{"formula": "FOPr", "sg": "P4/nmm, #129", "xc": "DFT-PBEsol", "volume per atom [A^3/atom]": 12.8}
{"formula": "InRhTe2", "sg": "R-3m", "xc": "DFT-r2SCAN", "volume per atom [A^3/atom]": 29.8}
{"formula": "BaHfPSb", "sg": "Cm, #8", "xc": "DFT-PBEsol", "volume per atom [A^3/atom]": 27.1}
{"formula": "Ag2Ca", "sg": "Imma, #74", "case": "under biaxial strain of -1.5% in the (010) plane", "xc": "MACE-MPA-0 (machine-learned potential)", "volume per atom [A^3/atom]": 23.5, "measured": "unstrained Ag2Ca (Imma): volume = 23.05 Å³/atom (diffraction)"}
{"formula": "BiSb3SeTe5", "sg": "Cm", "xc": "DFT (LDA)", "volume per atom [A^3/atom]": 30.9}
{"formula": "Cd5La", "sg": "P6/mmm, #191", "xc": "PET-OMat-S (machine-learned potential)", "volume per atom [A^3/atom]": 25.0}
{"formula": "F6PdSn", "sg": "R-3, #148", "xc": "mBEEF", "volume per atom [A^3/atom]": 15.6}
{"formula": "BaLi2O4Ti", "sg": "I-42m, #121", "case": "[001] axis strained uniaxially by +1.5%", "xc": "DFT-PBEsol", "volume per atom [A^3/atom]": 13.1}
{"formula": "GeMo2Si3", "sg": "C2, #5", "xc": "MACE-MPA-0 (machine-learned potential)", "volume per atom [A^3/atom]": 13.9}
{"formula": "AlLa3Mg2Y3Zn3", "sg": "Imm2, #44", "xc": "HSEsol", "volume per atom [A^3/atom]": 25.8}
{"formula": "Ag3Al2Au3", "sg": "P-62m, #189", "xc": "DFT-r2SCAN", "volume per atom [A^3/atom]": 16.9}
{"formula": "F2NbO8TaZr2", "sg": "P2, #3", "xc": "r²SCAN+D3(BJ)-ATM", "volume per atom [A^3/atom]": 13.2}
{"formula": "LaRhP", "sg": "I41md", "case": "-1.6% uniaxial strain along [110]", "xc": "HISS+SOC", "volume per atom [A^3/atom]": 20.1}
{"formula": "As6In7P", "sg": "R3m, #160", "xc": "GFN1-xTB (tight binding)", "volume per atom [A^3/atom]": 27.9}
{"formula": "P2Rb4Sn", "sg": "R-3m, #166", "xc": "HSEsol", "volume per atom [A^3/atom]": 39.5}
{"formula": "HfNbO6Y", "sg": "P-31c, #163", "xc": "SevenNet-0 (machine-learned potential)", "volume per atom [A^3/atom]": 13.5}
{"formula": "beryllium telluride", "sg": "F-43m, #216", "case": "[001] axis strained uniaxially by -1.5%", "xc": "DFT-PBEsol", "volume per atom [A^3/atom]": 21.9}
{"formula": "cobalt distannide", "sg": "Fm-3m, #225", "case": "under biaxial strain of +1% in the (001) plane", "xc": "optB88-vdW", "volume per atom [A^3/atom]": 21.2, "measured": "unstrained CoSn2 (I4/mcm): volume = 18.42 Å³/atom (diffraction)"}
{"formula": "Al2Be2NP5Si2", "sg": "P1, #1", "case": "[100] axis strained uniaxially by -1.2%", "xc": "DFT-r2SCAN", "volume per atom [A^3/atom]": 15.9}
{"formula": "BaCaGaPt", "sg": "R3m, #160", "xc": "DFT-r2SCAN", "volume per atom [A^3/atom]": 33.5}
{"formula": "HfRh6Ti", "sg": "P4/mmm, #123", "xc": "DFT-PBEsol", "volume per atom [A^3/atom]": 14.3}
{"formula": "Li2CaTiO4", "sg": "I-42m", "xc": "r²SCAN+SOC", "volume per atom [A^3/atom]": 11.1}
{"formula": "CuGe2Ta", "sg": "P4/mmm, #123", "xc": "PET-OMAD-S (machine-learned potential)", "volume per atom [A^3/atom]": 15.0}
{"formula": "Sc4AlIn3O12", "sg": "P-1", "xc": "SevenNet-0+D3(BJ) (machine-learned potential)", "volume per atom [A^3/atom]": 11.4}
{"formula": "AuO6Sr2Y", "sg": "Fm-3m, #225", "xc": "optPBE-vdW", "volume per atom [A^3/atom]": 14.5}
{"formula": "trichromium silicide", "sg": "Pm-3n, #223", "case": "under biaxial strain of -2% in the (111) plane", "xc": "BLYP", "volume per atom [A^3/atom]": 11.7, "measured": "unstrained Cr3Si (Pm-3n): volume = 11.81 Å³/atom (diffraction)"}
{"formula": "BaGaScTe4", "sg": "P-42m, #111", "xc": "MACE-MPA-0 (machine-learned potential)", "volume per atom [A^3/atom]": 38.2}
{"formula": "SnTiGe2Te2", "sg": "P4mm", "case": "+2.4% uniaxial strain along [001]", "xc": "DFT-PBEsol", "volume per atom [A^3/atom]": 22.1}
{"formula": "BaAl2H2", "sg": "P-3m1", "xc": "DFT-PBEsol", "volume per atom [A^3/atom]": 17.6}
{"formula": "Li2GeI4", "sg": "C2/m", "xc": "DFT-r2SCAN", "volume per atom [A^3/atom]": 32.1}
{"formula": "SrAgSi3", "sg": "I4mm", "case": "+1.2% biaxial strain in the (110) plane", "xc": "r²SCAN+D3(BJ)", "volume per atom [A^3/atom]": 19.6}
{"formula": "PtPd2Ga", "sg": "Fmmm", "xc": "DFT-r2SCAN", "volume per atom [A^3/atom]": 14.8}